Calculated properties

Ca<sub>2</sub>H<sub>3</sub>O<sub>6</sub>Sb (Cm) | r2SCAN (remark: without LO-TO splitting) | ω<sub>max</sub>(Γ): 2775 1/cm
Cl<sub>6</sub>KV (C2/c) | r2SCAN+rVV10 (remark: without LO-TO splitting) | ω<sub>max</sub>(Γ): 387 1/cm
Be(CN)2 (P-43m) | r2SCAN (remark: without LO-TO splitting) | ω<sub>max</sub>(Γ): 2310 1/cm
Rb2LiScF6 (Fm-3m) | r2SCAN (remark: without LO-TO splitting) | ω<sub>max</sub>(Γ): 497 1/cm
FGeN (P2<sub>1</sub>3) | r2SCAN (remark: without LO-TO splitting) | ω<sub>max</sub>(Γ): 811 1/cm
B<sub>2</sub>K<sub>3</sub>O<sub>6</sub>Sc (P-3m1) | r2SCAN (remark: without LO-TO splitting) | ω<sub>max</sub>(Γ): 1194 1/cm
half-Heusler CdLiP | HSE06 (remark: without LO-TO splitting) | ω<sub>max</sub>(Γ): 288 1/cm
F<sub>6</sub>LuNa<sub>3</sub> (P-1) | r2SCAN (remark: without LO-TO splitting) | ω<sub>max</sub>(Γ): 456 1/cm
AlF<sub>4</sub>Na (P2<sub>1</sub>/c) | r2SCAN (remark: without LO-TO splitting) | ω<sub>max</sub>(Γ): 728 1/cm
RaPbBr4 (P4/mmm) | r2SCAN+rVV10 (remark: without LO-TO splitting) | ω<sub>max</sub>(Γ): 131 1/cm
claudetite I (As<sub>2</sub>O<sub>3</sub>) | r2SCAN+D4 (remark: without LO-TO splitting) | ω<sub>max</sub>(Γ): 856 1/cm [experimental value: highest zone-centre phonon = 814 cm⁻¹ (Raman)]
TlNbWO6 (Ima2) | r2SCAN (remark: without LO-TO splitting) | ω<sub>max</sub>(Γ): 975 1/cm